First-principles data

Q: What does HSE06 give for beta-silicon nitride?
A: The theoretical min. direct gap is 6.01 eV.
Experiment gives Si3N4 (γ, spinel, Fd-3m) a band gap of 5.05 eV.

Q: What does HSE06 give for rhombohedral Ba3O4Zn (R-3c)?
A: The theoretical min. direct gap is 3.49 eV and the theoretical SOC-corrected band gap is 3.46 eV.

Task: estimate the PBE0 result for monoclinic Al3GaN4 (Pm).
Answer: theoretical min. direct gap 5.67 eV, density 4.04 g cm⁻³ and formation energy with respect to competing phases 4 meV/atom
In experiments on Al0.75Ga0.25N (alloy, wurtzite, P63mc), the band gap is 5.25 eV (film, 300 K, deep-UV photoluminescence).

Task: estimate the HSE06 result for KSn3As3 (Pnma).
Answer: theoretical min. direct gap 1.11 eV and theoretical SOC-corrected band gap 0.86 eV

Task: estimate the HSE06 result for antiperovskite Ca3BiN (Pm-3m).
Answer: theoretical min. direct gap 1.03 eV

Task: estimate the HSE06 result for orthorhombic Dy2SSe2 (Immm) (remark: 4f levels left out).
Answer: theoretical min. direct gap 2.29 eV and theoretical SOC-corrected band gap 1.66 eV

Task: estimate the r2SCANh result for monoclinic CuIn5Lu6O18 (Cm).
Answer: theoretical min. direct gap 1.85 eV, density 8.32 g cm⁻³ and formation energy with respect to competing phases 52 meV/atom

Task: estimate the PBE0 result for Ti2NbO6 (P42/mnm).
Answer: theoretical min. direct gap 2.17 eV, density 4.81 g cm⁻³ and formation energy with respect to competing phases 15 meV/atom